delta3-MoN, (30-31) face
functional: r²SCAN
E_surf: 2.47 J m⁻²

HoIr₃ (space group Pm-3m, No. 221)
functional: PBEsol
volumetric mass density: 19.41 g/cm³
energy above the convex hull of competing phases: 176 meV atom⁻¹
DOS at the Fermi level: 1.09 per eV per atom

B₄₈C₂Mg₂Si (space group C222, No. 21), start: r²SCAN
functional: G0W0@r2SCAN
smallest direct quasiparticle gap from G0W0 on top of r2SCAN: 2.53 eV
energy difference between the lowest direct and fundamental quasiparticle gaps (G₀W₀, r²SCAN starting point): 0.17 eV

BNaO₄Si (space group P6₃, No. 173)
functional: r²SCAN
heat of formation: -2.72 eV/atom

CoSbO3 (space group P4/nmm)
functional: r2SCAN+U+rVV10
heat of formation: -1.22 eV/atom

AcCuO₂ (space group R-3m, No. 166)
functional: r2SCAN+rVV10
volumetric mass density: 6.84 g/cm³
energy above the convex hull of competing phases: 71 meV atom⁻¹
cohesion energy: 5.88 eV/atom

Au₅La₃Si₂ (space group P2₁/m, No. 11)
functional: r²SCAN
atomic volume: 23.2 A^3/atom

CrO₆Y₂ (space group C2/c, No. 15)
functional: r²SCAN
heat of formation: -3.01 eV/atom

O₅RuV (space group P-1, No. 2)
functional: r2SCAN+rVV10
magnetic moment per atom: 0.00 Bohr magnetons per atom

GaNiTe₂ (space group P3m1, No. 156)
functional: r2SCAN+rVV10
heat of formation: -0.28 eV/atom

IrNiO₆Sr₂ (space group C2/m, No. 12)
functional: r2SCAN+U
maximum magnetic moment on an individual atom: 1.69 μ_B
saturation magnetization: 0.00 T
energy of the lowest non-ferromagnetic order relative to the ferromagnetic state: -13 meV per magnetic atom

BCuS₂ (space group Pna2₁, No. 33)
functional: HSE06
calculated energy gap: 3.30 eV
lab value: BCuS2 (I-42d): optical gap = 3.61 eV (at an unstated temperature, by diffuse reflectance, on a powder)

B20 AlPt (space group P2₁3, No. 198)
functional: r²SCAN
heat of formation: -1.11 eV/atom
lab value: formation enthalpy = -47.95 kcal/mol (298 K)

AlB₂₃Si₅ (space group Cm, No. 8), (0 1 0) face
functional: r2SCAN+rVV10
E_surf: 2.55 J m⁻²

BaCo₂N₂ (space group I4/mcm, No. 140)
functional: r²SCAN
volumetric mass density: 5.73 g/cm³
energy above the convex hull of competing phases: 36 meV atom⁻¹
cohesion energy: 4.59 eV/atom
DOS at the Fermi level: 0.21 per eV per atom

C₂La₂Rh₃ (space group C2/m, No. 12)
functional: r²SCAN
volumetric mass density: 7.92 g/cm³
energy above the convex hull of competing phases: 193 meV atom⁻¹
cohesion energy: 6.01 eV/atom
DOS at the Fermi level: 0.75 per eV per atom

YFe2B2 (space group I4/mmm)
functional: PBEsol
magnetic moment per atom: 0.00 Bohr magnetons per atom

Ba₃P₄Y₂ (space group Pnnm, No. 58)
functional: r²SCAN
atomic volume: 33.0 A^3/atom

Bi2MoO5 (space group P21/c)
functional: r2SCAN+rVV10
magnetic moment per atom: 0.00 Bohr magnetons per atom

Cu₂O₄Ru (space group P-3m1, No. 164)
functional: r²SCAN
volumetric mass density: 6.65 g/cm³
energy above the convex hull of competing phases: 243 meV atom⁻¹
cohesion energy: 4.34 eV/atom
DOS at the Fermi level: 0.54 per eV per atom

Mg5B2 (space group P-6m2)
functional: r²SCAN
heat of formation: -0.06 eV/atom

CCoMg (space group P4₂/mmc, No. 131)
functional: r²SCAN
heat of formation: 0.30 eV/atom

PdCuC (space group P63/mmc)
functional: r²SCAN
atomic volume: 12.5 A^3/atom

O₄Pb₃Ti (space group R3m, No. 160)
functional: r2SCAN+U+rVV10
atomic volume: 17.7 A^3/atom

Ba3GaTiN4 (space group C2/c)
functional: r²SCAN
calculated energy gap: 1.16 eV

BaSr6Ta4V2O21 (space group C2)
functional: r²SCAN
atomic volume: 13.0 A^3/atom

AlCo₂Zn (space group Fm-3m, No. 225), double counting: fixed, bands: pbesol, kelvin: 600
functional: PBEsol+DMFT at 600 K with a fixed double counting
share of the density of states projected onto magnetic ions at the poorer gap edge in dynamical mean-field theory (0 if there is no gap or a wide band sets it): 0.00 %

Ag2ScSbO5 (space group P-1)
functional: r2SCAN+rVV10
volumetric mass density: 6.12 g/cm³
energy above the convex hull of competing phases: 77 meV atom⁻¹
cohesion energy: 4.79 eV/atom

L12 GeNi₃ (space group Pm-3m, No. 221)
functional: isotropic Eliashberg theory in PBEsol
isotropic Eliashberg T_c: 0.0 K

MoSi2O6 (space group C2/m)
functional: HSE06
calculated lowest direct bandgap: 1.62 eV

Co₂Se₅Y₂ (space group C2/m, No. 12)
functional: r2SCAN+rVV10
atomic volume: 25.4 A^3/atom

Ga₂S₄Zn (space group R3m, No. 160)
functional: r²SCAN
shear modulus: 23 GPa
modulus of elasticity: 60 GPa